Ba₂CaB₂O₆ (C2/m, #12) / r2SCAN+rVV10 / volume: 13.6 Å³/atom [observed: volume = 13.76 Å³/atom (diffraction)]
MnCoNa₂O₄ (P2/m, #10) / r²SCAN / volume: 9.9 Å³/atom
AgP₃ (I-42d, #122) / r2SCAN+rVV10 / volume: 19.3 Å³/atom
Fe₂Ba₂O₅ (C2/c, #15) / r²SCAN / volume: 16.5 Å³/atom
Rb2NaGdF6 (I4/m) / r2SCAN+rVV10 / volume: 17.2 Å³/atom
BiPd₃ (I4/mmm, #139) / r²SCAN / volume: 17.3 Å³/atom
Lu₂Ag₅O₆ (P-31m, #162) / r²SCAN / volume: 14.7 Å³/atom
AlScLa₂S₆ (Pmc2₁, #26), non-spin-polarized / PBE / volume: 20.9 Å³/atom
BaRhSi (P4/nmm) / optB86b-vdW / volume: 27.1 Å³/atom
CuAgSe (C2/m, #12) / r2SCAN+rVV10 / volume: 19.1 Å³/atom [observed: CuAgSe (Pmmn): volume = 17.57 Å³/atom (diffraction)]
ZnSrGeH₂ (P3m1, #156) / r²SCAN / volume: 15.3 Å³/atom
ScSmP₂ (R-3m, #166) / r²SCAN / volume: 21.6 Å³/atom